First-principles data

Formula & Symmetry & Case & experiment & Theory & Remark & Result \\
\hline
Sb2Te3 & - & neutral Sb vacancy in a sheet, 35-atom cell, Te-rich & - & PBE & - & formation energy 1.4 eV \\
ZnIn$_{3}$Al$_{6}$ intermetallic & P1, no. 1 & - & - & PBE & - & formation energy 0.1 eV/atom \\
(100)-oriented ordered AlP$_{0.6}$As$_{0.4}$ surface & Imm2, no. 44 & 5.9 Å thick film & - & PET-MAD-S 1.6 (machine-learned potential) & - & surface energy 1.0 J/m2 \\
tantalum niobium carbide Ta$_{2}$NbC$_{3}$ & Immm, no. 71 & (010)-oriented surface, 6.7 Å thick film & - & PBE & - & surface energy 1.5 J/m2 \\
NiFe intermetallic & R$\bar{3}$m, no. 166 & (10$\bar{1}$0)-oriented surface, 5.1 Å thick film & - & PBE & - & net magnetic moment 1.8 μB/atom \\
SnGe2CSi8 & Cm & - & - & LDA & - & density of states within about 0.4 eV of the Fermi level 0.106 states/eV per atom \\
Sr3Ir2O7 & Ccce & neutral O vacancy (site 1 of 3), 48-atom cell, from the pure elements & - & r2SCAN & - & formation energy 4.0 eV \\
tetragonal SZO & I4/mcm, no. 140 & - & SrZrO3 (Pnma): volume = 13.79 Å³/atom (diffraction) & PBE & - & volume 14 Å³/atom \\
ThRh2Si2 & I4/mmm & - & - & r2SCAN & - & lattice constant a 4.107 Å; lattice constant c 10.11 Å \\
zirconium aluminum antimonide Zr$_{10}$Al$_{3}$Sb$_{3}$ & P$\bar{6}$2m, no. 189 & germanium incorporated on the aluminum sublattice, on 1 of 6 sublattice sites & - & vdW-DF & doubtful: it includes the strain energy of another functional's geometry & substitution energy -0.6 eV \\
lanthanum bismuth aluminum oxide LaBiAl$_{2}$O$_{6}$ & I$\bar{4}$2m, no. 121 & neutral lanthanum antisite on the bismuth site, relative to the pure elements, supercell of 40 atoms & - & PBEsol & - & formation energy -6.3 eV \\
(110)-oriented carbon surface & Fd$\bar{3}$m, no. 227 & hydrogen-terminated film, 11.4 Å thick & - & r2SCAN+rVV10 & doubtful: it includes the strain energy of another functional's geometry & surface energy relative to the bulk and H2 molecules -0.571 J/m² \\
titanium rhodium chloride TiRhCl$_{6}$ & C2, no. 5 & - & - & PBE+D3(BJ) & - & lattice constant a 5.971 Å; lattice constant b 10.12 Å; lattice constant c 6.109 Å; density 3.429 g/cm³; mean distance to the nearest neighbour 2.336 Å; β of the conventional cell 107.5 ° \\
NbWS2Se2 & P-6m2 & P substituting for S, 12.5% P & - & PBE+D3(BJ) & - & lattice constant a 3.282 Å; lattice constant c 12.26 Å; mean distance from the doped site to its 3 nearest neighbours 2.447 Å; change in volume per atom -0.694 % \\
B1 scandium phosphide & - & neutral phosphorus vacancy, 32-atom simulation cell & - & PBEsol & - & mean outward shift of the defect site's first shell of neighbours 0.068 Å; largest shift of a host atom 0.068 Å \\
ordered Sc$_{0.8}$In$_{0.2}$N & R$\bar{3}$m, no. 166 & neutral nitrogen vacancy (site 1 of 3), 30-atom simulation cell & - & PBE & - & calculated widest gap near the Fermi level 0.598 eV; calculated gap between filled and empty levels 0.000 eV \\